DFT results

tetragonal Nb2O6SrTa2 in P4/mmm
functional: DFT-r2SCAN
mean atomic volume: 13 A^3/atom

orthorhombic PtRu5Sc6 in Cmmm
functional: DFT-r2SCAN
remark: metallic, and in good metals electrons carry most of the heat
B/G: 2.35
longitudinal sound velocity v_L: 5.43 km s⁻¹
transverse acoustic velocity: 2.83 km s⁻¹
Debye-averaged speed of sound: 3.17 km s⁻¹
Θ_D: 371 K
theoretical minimum κ_L: 0.96 W/(m K)

tetragonal La2Rh5SnZn2 in P4/mbm
functional: DFT-r2SCAN
reflectance dip wavelength: 440 nm
reflectance R(λ_dip): 43 %

monoclinic arsenic(II) sulfide (AsS) in C2/m
functional: r²SCAN+rVV10 shifted to the HSE06 gap
refractive index at 589 nm at 3° to the c axis: 2.63
n (E ∥ b, λ = 589 nm): 3.20
589 nm index of refraction with vibration direction approximately normal to (100): 3.37
lab value: AsS (realgar, P21/c): refractive index 2.684 (at 589 nm, biaxial crystal)

tetragonal Cl7Mn2Tl3 in I4/mmm
functional: r²SCAN+U+rVV10
average Bader volume per Tl atom: 31.5 Å^3
average Bader volume per Mn atom: 10.7 Å^3
average Bader volume per Cl atom: 28.5 Å^3

monoclinic CrMnO5Y in P2_1/c
functional: r²SCAN+U
conduction-band effective mass: 8.70 m0

Tl2PbBr2F2 in I4/mmm
functional: r²SCAN+rVV10
mean atomic volume: 27 A^3/atom

wurtzite aluminium antimonide
functional: r²SCAN+rVV10
mean atomic volume: 29 A^3/atom
lab value: AlSb (F-43m): volume 28.86 Å³/atom (diffraction)